Simulation summary

Crystal; Symmetry; Case; Method; Result; observed
In10Si2O19; Cmc21; -; HSEsol; "calculated least direct gap 2.53 eV; calculated band gap with spin-orbit coupling 2.48 eV; density 5.64 g/cm³; energy above competing phases 172 meV/atom"; -
Pb2OF2; P42/nmc; -; HSE; "calculated least direct gap 4.16 eV; calculated band gap with spin-orbit coupling 3.85 eV; density 7.83 g/cm³; energy above competing phases -13 meV/atom"; density 8.16 g/cm³ (single crystal, measured density)
SrAl2O4; P21; -; DD-RSH-CAM with spin-orbit coupling; calculated band gap 8.3 eV; band gap 6.5 eV
B3 beryllium telluride; -; -; evGW0; calculated band gap 3.3 eV; band gap 2.8 eV (indirect)
SrAs2O6; P-31m; -; G0W0@r²SCAN; calculated band gap by G0W0 6.63 eV; -
BaMg2O3; Cmc21; without spin polarization; r²SCAN; energy of formation -2.8 eV per atom; -
HoPt8; I4/mmm; -; r²SCAN; "shear modulus 78 GPa; Young's modulus 211 GPa"; -
Ba24Te15SeO72; P3m1; -; r²SCAN; energy of formation -2.2 eV per atom; -